Computed values

With PBEsol, we obtain for ZnIn2Se4 (P-42m) (+2% (001) biaxial strain) a softest optical mode frequency at q = 0 (negative if unstable) of 53.93 cm⁻¹.
With r²SCAN+D3(BJ), we obtain for CdI2-type SnSe2 a cell volume per atom of 26 Å3/atom. When it is measured, the volume is 25.74 Å³/atom (diffraction).
Calculations on HfZrSnTe6 (P3m1) with r²SCAN (remark: doubtful: it includes the strain energy of another functional's geometry) yield a ΔHf of -0.7 eV atom⁻¹.
Calculations on InGaAl3Sb5 (Imm2) with PET-MAD-S 1.6 (machine-learned potential) yield an elastic Debye temperature θD of 243.3 K.
Calculations on SnGeTe3 (R-3) with LDA yield an average DOS within approximately ±0.2 eV of the Fermi level of 0.482 states/eV per atom.
Calculations on ZrTa2C (P63/mmc) with PET-OMat-S (machine-learned potential) yield a ΔHf of -0.4 eV atom⁻¹.
With optB88-vdW, we obtain for YPd2CuGa2 (P-3m1) a calculated bandgap energy of 0.0 eV.
With PBEsol, we obtain for Al4P2AsSb (Amm2) (+1.5% (001) biaxial strain) a softest optical mode frequency at q = 0 (negative if unstable) of 57.22 cm⁻¹, an isotropic average of the lattice thermal conductivity tensor at 300 K of 30.69 W/m·K and a direction-averaged lattice contribution to the thermal conductivity at 300 K with every element isotopically pure of 31.20 W/m·K.